First-principles data

According to LDA, Ag3In [I4/mmm] (+1.6% uniaxial strain along [001], other dimensions held) has an average DOS within approximately ±0.2 eV of the Fermi level of 0.308 states/eV per atom and a mean Fermi speed of 12.06 10⁵ m/s. At the r²SCAN+rVV10 level, monoclinic ordered Sn0.45Ge0.15Si0.4 [C2] (remark: doubtful: the gap is so narrow that the bands may be crossed or inverted) shows a theoretical band gap of 0.04 eV. At the rev-vdW-DF2 level, hexagonal ordered W0.5Mo0.5S2 [P-6m2] (P-6m2-type order, 50% pairs of dissimilar atoms) shows an E_f of -1.00 eV per atom. At the HSE06+D3(BJ) level, W5Se2 [I4/mmm] shows an average DOS within approximately ±0.2 eV of the Fermi level of 0.348 states/eV per atom, a VRH shear modulus G of 49.20 GPa, a Young's modulus E in the Hill approximation of 133.9 GPa, an elastic constant C11 of 405.0 GPa, an elastic constant C12 of 102.5 GPa and an elastic constant C13 of 87.56 GPa. At the HSE06 level, tetragonal Lu5CSe4 [I4/m] shows an average DOS within approximately ±0.2 eV of the Fermi level of 0.374 states/eV per atom. At the r²SCAN+rVV10 level, orthorhombic CO2 [Pbcn] (under 3 GPa pressure) shows an average volume per atom of 11.6 Å³ per atom. In experiments on CO2 (Pa-3) at ambient pressure, the volume is 14.82 Å³/atom (150 K, diffraction). At the r2SCAN level, Ba3Ag3AuIn2 [Cm] (+0.5% biaxial strain in the (100) plane) shows an average volume per atom of 30.4 Å³ per atom. According to HSE06, monoclinic In4Ag2Au [C2/m] has an average volume per atom of 22.7 Å³ per atom. According to PBEsol, L1₂-ordered AgPt3 (uniaxially strained by -0.5% along [110]) has an average volume per atom of 15.3 Å³ per atom. In experiments on unstrained AgPt3 (Pm-3m), the volume is 14.83 Å³/atom (diffraction). At the vdW-DF-cx level, ZrIr2Si [Cmcm] shows an average DOS within approximately ±0.2 eV of the Fermi level of 0.577 states/eV per atom. According to PBEsol+DMFT, rhombohedral Ir2Ti3Ta3 [R32] has a largest long-lived d-shell local moment in the paramagnetic state of 0.085 μ_B, a maximum instantaneous local moment of a d shell of 1.600 μ_B and a m*/m_band of 1.069. According to MS1, monoclinic MnI2 [C2/m] has a maximum spin magnetic moment on a single atom of 4.484 μ_B. As measured, MnI2 (CdI2 type, P-3m1) has an ordered moment of 4.6 μB (for Mn, helimagnetic phase). At the SOGGA level, Ta2Nb4As3Sb3 [Cm] (remark: doubtful: it includes the strain energy of another functional's geometry) shows an E_f of -0.41 eV per atom. According to r2SCAN, NbRu2Ag [P4/mmm] has an average DOS within approximately ±0.2 eV of the Fermi level of 0.875 states/eV per atom and a mean Fermi speed of 3.719 10⁵ m/s. According to r2SCAN, monoclinic Bi3La6PSe2 [C2/m] has an average volume per atom of 32.4 Å³ per atom. At the r²SCAN+SOC level, tetragonal Pt2CoSc3 [P4/mmm] shows an average DOS within approximately ±0.2 eV of the Fermi level of 0.418 states/eV per atom, a maximum spin magnetic moment on a single atom of 1.401 μ_B and a maximum absolute site-resolved orbital moment m_orb of 0.043 μ_B. At the optB86b-vdW level, Ca2Zn4AlSi3 [C222] shows a theoretical band gap of 0.00 eV. According to PBEsol, orthorhombic Ga3Fe2Mn [Cmmm] has an average DOS within approximately ±0.2 eV of the Fermi level of 0.776 states/eV per atom, a degree of spin polarisation around E_F of -60.81 % and a maximum spin magnetic moment on a single atom of 2.362 μ_B. According to r2SCAN, cubic IrFe4Ti [F-43m] (uniaxially strained by -1.2% along [001]) (remark: doubtful) has a net spin moment of 1.68 μB/atom. According to optB88-vdW, tetragonal Cu8Ni2IrRu [I4/mmm] (remark: doubtful: it includes the strain energy of another functional's geometry) has an E_f of 0.12 eV per atom. At the LDA level, monoclinic CuVTe2 [P21/m] (magnetic configuration: parallel) shows a net spin moment of 0.45 μB/atom. According to r2SCAN, cubic Laves phase PbAu2 ((001) in-plane biaxial strain of -1%) has a ΔE vs. the undeformed cell of 1.660 meV atom⁻¹ and an average in-plane stress (tensile positive) of -1.191 GPa. According to PET-OMat-S (machine-learned potential), trigonal Pd2LaCaAs2 [P-3m1] has a VRH shear modulus G of 26.93 GPa, a Young's modulus E in the Hill approximation of 72.16 GPa, an elastic constant C11 of 144.2 GPa, an elastic constant C12 of 94.23 GPa, an elastic constant C13 of 42.86 GPa and an elastic constant C33 of 82.71 GPa. At the HSE06 level, tetragonal Ba4AsTe2Br [I4/mmm] (at the lattice parameters of Ba4SbTe2Br) shows a theoretical lowest direct band-gap energy E_dir of 1.610 eV, a VRH shear modulus G of 15.40 GPa, a Young's modulus E in the Hill approximation of 38.00 GPa, an elastic constant C11 of 55.58 GPa, an elastic constant C12 of 8.82 GPa and an elastic constant C13 of 10.10 GPa.